formula, space group, case, functional, remark, top optical phonon [cm-1], experimental value
wurtzite cadmium(II) selenide, -, "(0001) biaxial strain, ε∥ = +1.5%, ε⊥ = 0", Stillinger-Weber (force field), without LO-TO splitting, 253, -
HfO6Pb2Zr, "P4/mmm, no. 123", -, DFT (PBE), without LO-TO splitting, 726, -
ilmenite CdTiO3, R-3, -, DFT-LDA, without LO-TO splitting, 693, "highest zone-centre phonon = 694 cm⁻¹ (powder, Raman spectroscopy)"
Ge9Si, "I-4m2, no. 119", -, PET-OMAD-S (machine-learned potential), without LO-TO splitting, 380, -
Al3AsP2, "Pmm2, no. 25", "[001], [100] shear strain component = +3.6%", PET-MAD-S 1.6 (machine-learned potential), without LO-TO splitting, 461, -
O6SbSn2Ta, "I4/m, no. 87", -, SevenNet-0 (machine-learned potential), without LO-TO splitting, 695, -
Pb2ScNbO6, P4/mmm, -, MACE-MPA-0+D3(BJ) (machine-learned potential), without LO-TO splitting, 734, -
GaInSe2, "R3m, no. 160", +3% uniaxial strain parallel to [1-100], r²SCAN+D3(BJ), without LO-TO splitting, 266, -